Calculated properties

PBE+D3(BJ) run on molybdenum rhenium sulfide MoReS4 (Cm), 2D form, 2 layers thick finished: vacuum work function = 4.39 eV
PBEsol run on ZrS, (10-10) film, about 12 Å thick, with N for the outermost S finished: vacuum work function = 2.96 eV
LDA run on cobalt nickel silicide CoNiSi4 (Pmmn), (100) facet, 5.6 Å thick film finished: vacuum work function = 4.97 eV
PBEsol run on trigonal tellurium, (0001) facet, 4.0 Å thick film finished: vacuum work function = 4.16 eV; vs measured: Te (P3121): work function 4.95 eV
LDA run on niobium(IV) sulfide (NbS2), neutral niobium vacancy in a sheet, supercell size: 36 atoms finished: vacuum work function = 6.32 eV
PBE run on nickel gallium arsenide Ni2GaAs (Pmc21), (010) facet, 11.6 Å thick film finished: vacuum work function = 4.54 eV
r²SCAN run on FeB-type TiSi (Pnma), (100) surface, 9.8 Å film finished: vacuum work function = 2.96 eV
LDA run on Ge2SiC3 (Cm), (010) surface, 8.0 Å film finished: vacuum work function = 4.70 eV
LDA run on Sn2S2SeTe (Cm), 2D form, number of layers: 1 (remark: doubtful) finished: vacuum work function = 5.62 eV
HSE06 run on calcium boride (CaB6) (Pm-3m), (110) facet, 14.7 Å thick film finished: vacuum work function = 5.11 eV; vs measured: CaB6 (Pm-3m): work function 2.86 eV (Richardson constant 2.6 A/cm2K2)
PBEsol run on Fe2RuPb intermetallic (Fm-3m), (110) facet, 6.5 Å thick film finished: vacuum work function = 4.39 eV
PBEsol run on hexagonal tungsten silicide, (11-20) facet, 9.9 Å thick film finished: vacuum work function = 4.62 eV; vs measured: WSi2 (I4/mmm): work function 4.7 eV (approximate mid-value of reported values)